First-principles data

crystal; space group; theory; cell volume per atom [Å3/atom]; expt.
SrCa3Cl8; No. 221; r²SCAN; 26; -
Ge3SiO8; Immm; r²SCAN; 9; -
Cs2AgF4; No. 64; r²SCAN; 21; Cs2AgF4 (I4/mmm): volume = 21.27 Å³/atom (diffraction)
SiHBr; No. 11; rev-vdW-DF2; 23; -
LuSi3O; No. 164; r2SCAN+rVV10; 18; -
GeTe; R-3m; r2SCAN+rVV10; 28; GeTe (Fm-3m): volume = 27.16 Å³/atom (diffraction)
Zn2AsI; No. 33; r2SCAN+rVV10; 27; -
Cs3InAs2; No. 14; r2SCAN+rVV10; 41; -